Calculated properties

CaMg4Ga2 (P42/mnm) / r2SCAN / volume 22.5 Å³/atom
Na₄SiSe₄ (#62) / HSE06 / theoretical least direct gap 3.24 eV / theoretical band gap with spin-orbit coupling 3.23 eV
orthorhombic LuFeO3 (Pnma) / r2SCAN / volume 10.9 Å³/atom [experiment: volume 10.94 Å³/atom (diffraction)]
Nb₄TiC₄ (#12), (31-2) surface plane / RPBE / adsorption energy of N by RPBE -1.93 eV